DFT results

LDA (VWN) run on Ta3CN2 in R32, No. 155 finished: DOS within ~0.4 eV of EF = 0.421 states/eV per atom
RPBE run on H4AsF in P63mc, No. 186 finished: calculated max. energy gap near EF = 4.846 eV, calculated HOMO-LUMO gap = 4.846 eV
DFT (PBE) run on (0 1 0)-oriented TaNbW2Mo2 surface in Amm2, No. 38, 9.0 Å film finished: DOS within ~0.2 eV of EF = 0.781 states/eV per atom
DFT (PBEsol) run on MgAlInTiN4 in P3m1, No. 156, neutral Mg monovacancy (V_Mg), 32-atom cell finished: mean outward displacement of first-shell atoms from the defect site = 0.028 Å, displacement d_max of the most displaced host atom = 0.105 Å
PET-MAD-S 1.6 (machine-learned potential) run on Mg3Cu3As4 in P-43m, No. 215, neutral Mg-on-Cu antisite (Mg_Cu), 40-atom cell, from the pure elements finished: formation energy = -0.82 eV
revPBE run on ordered W0.25Mo0.75N in P-6m2, No. 187, O replacing N (O_N) (next to 3 Mo and 3 W), 25% O finished: DOS within ~0.4 eV of EF = 0.476 states/eV per atom
HSE06 hybrid DFT run on wurtzite AlP, neutral native P interstitial (P_i), 36-atom cell (remark: doubtful) finished: calculated max. energy gap near EF = 0.796 eV, M_tot per cell = 1 Bohr magnetons; vs lab value: undoped AlP (F-43m): band gap = 2.42 eV (298 K)
DFT (PBEsol) run on ordered InP0.5Sb0.5 in R3m, No. 160 finished: volume = 29.9 A^3/atom
r2SCAN meta-GGA run on Hf2SnSiO8 in I-4m2, No. 119, neutral Hf monovacancy (V_Hf) (4-fold site), 48-atom cell finished: M_tot per cell = 4 Bohr magnetons, highest spin magnetic moment among all atomic sites = 0.396 Bohr magnetons
MEAM (force field) run on (1 1 0)-oriented Fe2CoNi surface in P4/mmm, No. 123, 6.1 Å film finished: surface formation energy = 2.12 J m-2
SevenNet-0 (machine-learned potential) run on Ga4AlP4N in Cm finished: B0 = 72 GPa
r2SCAN meta-GGA run on In3As2Sb in P1, No. 1, Cd replacing In (Cd_In) (site 6 of 6), 1 in 12 finished: substitution energy E_sub = 0.77 eV
DFT (PBE) run on Co2Ni2SiGe in Pm, No. 6, Pt replacing Ni (Pt_Ni) (next to 5 Co, 2 Ge, 3 Ni and 3 Si), 25% Pt finished: DOS within ~0.4 eV of EF = 0.712 states/eV per atom, near-EF spin polarization = -26.24 %, M_tot per cell = 1.941 Bohr magnetons, highest spin magnetic moment among all atomic sites = 0.612 Bohr magnetons
DFT (PBE) run on Ta3CP2 in R32, No. 155 finished: volume = 14.6 A^3/atom
DFT (PBEsol) run on (1 0 0)-oriented GdNiSi surface in P4/nmm, No. 129, 8.0 Å film finished: mean nearest-neighbor separation = 2.445 Å, slab thickness between the outermost nuclei = 6.106 Å, shortest interatomic distance d_min = 2.269 Å
DFT (PBEsol) run on CdGa2GeN4 in I-4, neutral Ge-on-Cd antisite, 32-atom cell (remark: doubtful) finished: M_tot per cell = 0.220 Bohr magnetons, highest spin magnetic moment among all atomic sites = 0.043 Bohr magnetons
MACE-MPA-0+D3(BJ) (machine-learned potential) run on Cd2In3GaO8 in R-3m finished: Hill-averaged shear modulus GH = 44.81 GPa, VRH Young's modulus = 121.1 GPa, highest zone-center phonon frequency of the computed cell = 605.4 1/cm, CdIn2O4–CdGa2O4 mixing energy (Fd-3m endmembers as reference) = 14.24 meV per atom
PBEsol+D3(BJ) run on Al4PAs2Sb in P-42m, No. 111, Se replacing P (Se_P), 1 in 4 (remark: doubtful: it includes the strain energy of another functional's geometry) finished: substitution energy E_sub = 0.30 eV
PBEsol+D3 run on Zn2SO in P-4m2 finished: Hill-averaged shear modulus GH = 34.86 GPa, VRH Young's modulus = 93.40 GPa, ZnO–ZnS mixing energy (F-43m endmembers as reference) = 93.38 meV per atom, isotropic Poisson ratio (VRH) = 0.340, speed of sound (longitudinal, polycrystalline) = 5.378 km/s, shear sound speed (polycrystalline) = 2.650 km/s
DFT-LDA run on (11-20)-oriented ordered Ga0.25Al0.75As surface in R3m, No. 160, 8.0 Å film finished: electron affinity (EA) = 4.45 eV
DFT (PBEsol) run on Au3Zn in Pm-3m, No. 221 finished: DOS within ~0.2 eV of EF = 0.320 states/eV per atom, average electron speed at the Fermi level = 9.726 10⁵ m/s
r2SCAN meta-GGA run on potarite (PdHg) in P4/mmm, (110) surface, 12.7 Å film finished: calculated band gap = 0.00 eV
DFT (PBEsol) run on PtSn4 in C2/c, No. 15, neutral Pt monovacancy (V_Pt), 30-atom cell finished: DOS within ~0.4 eV of EF = 0.399 states/eV per atom
r2SCAN+rVV10 run on monoclinic InSe, two-dimensional crystal, 1 layer finished: valence band maximum below the vacuum level = 5.67 eV
HSE06@PBE run on SnGeSeTe in Pmc21, sheet, 3 layers finished: calculated band gap = 1.08 eV
SevenNet-0 (machine-learned potential) run on CoNiGeSi in P21/m, (010) surface, 8.1 Å film finished: surface formation energy = 1.40 J m-2
AM05 run on (1 0 0)-oriented MnP-type NiSi surface, 10.2 Å film finished: work function Φ = 4.62 eV; vs lab value: NiSi (Pnma): work function = 4.82 eV
HSE06 hybrid DFT run on CrSiTe3, neutral Cr-on-Si antisite (Cr_Si) in a sheet, 30-atom cell (remark: doubtful) finished: valence band maximum below the vacuum level = 5.60 eV
PET-OMat-S+D3(BJ) (machine-learned potential) run on ZnSnN2 in R3m, neutral Zn vacancy, 28-atom cell, from the pure elements finished: formation energy = 4.64 eV
B3LYP run on cubic KTaO3 finished: calculated band gap = 3.79 eV; vs lab value: band gap = 3.5 eV (powder, diffuse reflectance)
DFT (PBEsol) run on Pb6Te2SeS3 in C2/m, No. 12 (remark: doubtful) finished: electron effective mass m* = 0.12 m0
PBE+D3(BJ) run on CdI2-type HfSe2, two-dimensional crystal, 5 layers finished: valence band maximum below the vacuum level = 5.43 eV